Crystal; Symmetry; System; measured; Theory; Remark; Result
Ga2AsPO6; R3m; -; -; r2SCAN+rVV10; doubtful: it includes the strain energy of another functional's geometry; enthalpy of formation -1.76 eV/atom
orthorhombic PdSiTe; #29; +3% biaxial strain in the (100) plane, other dimensions held; -; HSE; doubtful: the average over energy may be far from the value at the Fermi level itself, and can even change the other way; density of states within about 0.4 eV of the Fermi energy 0.157 states/eV per atom
monoclinic Cl₂HgPb₂S₂; #12; -; -; r2SCAN+rVV10; -; mean atomic volume 28.2 A^3/atom
tetragonal tungsten digermanide; #139; +2.4% biaxial strain in the (110) plane, other dimensions held; -; r²SCAN; -; "avg. NN distance rNN 2.700 Å; minimum distance from Ge to its nearest neighbors 2.696 Å; longest Ge–neighbour distance in the first coordination sphere 2.841 Å"
tetragonal Mn₂ScTi; #123; -; -; r²SCAN; doubtful; calculated energy band gap 0.00 eV
tetragonal Cd₃Se₅Sn₃Te; #99; -; -; r²SCAN; -; enthalpy of formation -0.48 eV/atom
tetragonal CoCr₁₃Ir₂; #123; on the lattice of Fe13CoIr2; -; GGA-PBEsol; doubtful; bulk elastic modulus 254 GPa
tetragonal Ag₃Pt₄W; #139; on the lattice of WPt4Cu3; -; HSE; -; calculated energy band gap 0.00 eV
orthorhombic Sc₅TiZn₆; #71; -; -; r²SCAN; -; enthalpy of formation -0.38 eV/atom
rhombohedral F₆InSb; #148; -0.75% biaxial strain in the (0001) plane; -; r²SCAN; -; perpendicular strain ε⊥ along the (0001) normal 0.551 %
tetragonal CoGa₄Mn₃Y₂; #115; on the lattice of Y2Mn3CoSi4; -; PBEsol+DMFT; -; "maximum dynamically screened moment of a d shell in the paramagnetic state 2.684 μB; highest instantaneous on-site magnetic moment of the d electrons 3.081 μB"
tetragonal Ba₂O₆SbTl; #123; P4/mmm order with 33% unlike pairs; -; PBE0; doubtful: it includes the strain energy of another functional's geometry; energy difference ΔE with respect to the Fm3̄m ordered configuration 71.55 meV atom⁻¹
cubic CdNiPdSc; #216; -; -; WC; -; bulk elastic modulus 140 GPa
fcc copper; -; -; -; WC; -; "density of states within about 0.2 eV of the Fermi energy 0.298 states/eV per atom; average band velocity magnitude at EF 10.96 10⁵ m/s"
Co4Ag; R-3m; -; -; PBEsol+DMFT; -; calculated energy band gap 0.00 eV
orthorhombic CaCdCu₄O₆; #25; -; -; r²SCAN; -; mean atomic volume 12.0 A^3/atom
BeCuGaSe3; Cc; +1% biaxial strain in the (001) plane, other dimensions held; -; HSE; -; calculated energy band gap 2.04 eV
triclinic C₃H₇PO₂; #2; at 3 GPa; -; HSE06+D3; -; "calculated lowest direct band-gap energy E_dir 5.337 eV; orientationally averaged effective hole mass (harmonic average) 1.758 m₀"
TiNb4Mo5; P4/mmm; -; -; DFT-LDA; -; mean atomic volume 15.9 A^3/atom
rhombohedral IPSr₂; #166; on the lattice of Sr2AsI; -; r²SCAN; -; effective mass of electrons 0.47 m₀
CaPtO3; Cmcm; +2.25% shear strain between [100] and [010]; -; HSE; -; calculated lowest direct band-gap energy E_dir 3.152 eV
tetragonal carbon dioxide; #136; at 4 GPa; -; r2SCAN+D3(BJ); doubtful: two programs disagree under rVV10; effective mass of electrons 0.83 m₀
tetragonal Cu₄O₃; #141; -2.4% biaxial strain in the (110) plane, other dimensions held; -; HISS; -; net spin moment 0.29 Bohr magnetons per atom
orthorhombic lead zirconate; -; -; -; HSE; -; calculated energy band gap 3.92 eV
HfTiPt10; C2/m; -; -; BEEF-vdW; doubtful: it includes the strain energy of another functional's geometry; enthalpy of formation -0.64 eV/atom
orthorhombic KLaO₆Zr₂; #38; -; -; MACE-MPA-0 (machine-learned potential); without LO-TO splitting; ω_max(Γ) 753 cm^-1
trigonal ordered HfPtS₁.₅Se₂.₅; #156; -; -; MACE-MPA-0+D3(BJ) (machine-learned potential); -; mean atomic volume 21.5 A^3/atom
rhombohedral AuPt; #166; -; -; r²SCAN; -; mean atomic volume 16.3 A^3/atom
ilmenite CdTiO3; R-3; -; volume 11.85 Å³/atom (diffraction); MACE-MPA-0 (machine-learned potential); -; mean atomic volume 12.2 A^3/atom
monoclinic AsB₃InP₃; #8; -; -; RPA@r2SCAN; -; enthalpy of formation 0.04 eV/atom
Fe2Ru9Cu; P4/mmm; -; -; mTASK; doubtful; net spin moment 0.06 Bohr magnetons per atom
monoclinic Ta₇W; #12; +4.5% shear strain between [010] and [001]; -; r²SCAN; -; "density of states within about 0.2 eV of the Fermi energy 1.083 states/eV per atom; strain-induced change in total energy 7.762 meV atom⁻¹; tangential stress 3.017 GPa"